Simulation summary

crystal & space group & case & functional & formation energy [eV/atom] & measured \\
\hline
HfSe$_2$S$_3$ & P2$_1$/m, monoclinic & - & r2SCAN+rVV10 & -0.71 & - \\
FeCl2 & P31m & - & r2SCAN+rVV10 & -1.14 & FeCl2 (R-3m): formation enthalpy -341.8 kJ/mol (298 K, review of thermochemical data) \\
LuMnRhPd & F-43m, cubic & - & r²SCAN & -0.72 & - \\
GdCdAlTiO$_6$ & Pc, monoclinic & - & r2SCAN+U & -3.10 & - \\
caesium tellurite & P321, trigonal & - & PBE & -1.47 & - \\
BaMg$_2$Sb$_2$ & I4/mmm, tetragonal & - & r²SCAN & -0.93 & - \\
Fe$_2$SbO$_6$ & Cm, monoclinic & - & r²SCAN & -1.51 & - \\
PbSnO3 & Imma & - & r²SCAN & -1.57 & - \\
Li$_2$AgSb & F-43m, cubic & - & r2SCAN+rVV10 & -0.49 & - \\
N$_2$S$_3$O & P1, triclinic & - & r2SCAN+D4 & 0.13 & - \\
CsNa4Li & I4/mcm & - & r²SCAN & 0.06 & - \\
Lu$_2$YAl$_3$ & P-3m1, trigonal & - & r²SCAN & -0.42 & - \\
RbBaCu$_2$Te$_4$ & P4mm, tetragonal & - & r²SCAN & -0.82 & - \\
KGdGeTe4 & P21 & - & r2SCAN+rVV10 & -0.92 & - \\
ScWRe$_2$B$_2$ & P-62m, hexagonal & no spin & r²SCAN & -0.39 & - \\
TlTaCl$_6$ & R-3, rhombohedral & - & PBE & -1.35 & - \\
LiMn$_8$Ge$_3$ & Imm2, orthorhombic & - & r²SCAN & -0.16 & - \\
KLi$_2$As & R-3m, rhombohedral & - & r2SCANh & -0.73 & - \\
CdCr2O7 & Pnnm & no spin & r2SCAN+U & -1.57 & - \\
Mg$_2$CrAsSe & P4/nmm, tetragonal & - & r2SCAN+rVV10 & -0.85 & - \\
Li$_2$TiGeO$_5$ & Pmn2$_1$, orthorhombic & - & r²SCAN & -2.53 & - \\
SrCdSiS$_4$ & Ama2, orthorhombic & - & PBE & -1.14 & - \\
SrLa$_2$FeCrO$_7$ & P4$_2$nm, tetragonal & - & r2SCAN+U & -3.03 & - \\
Ba$_4$Fe$_3$O$_8$ & I4/mmm, tetragonal & - & r2SCAN+U & -2.40 & - \\
P & Pm-3m & - & PBE & 0.09 & P (phase not stated): formation enthalpy -4.2 kcal/mol (relative to solid P4) \\
Cs$_3$MnO$_3$ & P-1, triclinic & - & r²SCAN & -1.62 & - \\
LaBiNi2O6 & Pc & - & r2SCAN+U & -1.82 & - \\
double perovskite WCdBa$_{2}$O$_{6}$ & - & - & r2SCANh & -2.63 & - \\
BaZnSi & P6$_3$/mmc, hexagonal & - & r²SCAN & -0.47 & - \\
TaCCl$_4$F$_4$ & P1, triclinic & - & r2SCAN+rVV10 & -1.96 & - \\
NiMo$_2$O$_6$ & P4$_2$/mnm, tetragonal & - & r²SCAN & -1.91 & - \\
FePd & R-3m & - & r²SCAN & -0.03 & - \\